First-principles data

BaMg5Ge2 (Immm) was studied in r²SCAN, where its volume equals 24.3 Å3/atom.
Within r2SCAN+U+rVV10, scheelite-type BaMoO4 is found to have a volume of 16.5 Å3/atom. Measurements on BaMoO4 (I41/a) find a volume of 16.67 Å³/atom (298 K, diffraction).
Within r2SCAN+rVV10, SrInBi (Pnma) is found to have a volume of 34.6 Å3/atom.
LuAcO3 (Pnma) was studied in r²SCAN, where its volume equals 15.3 Å3/atom.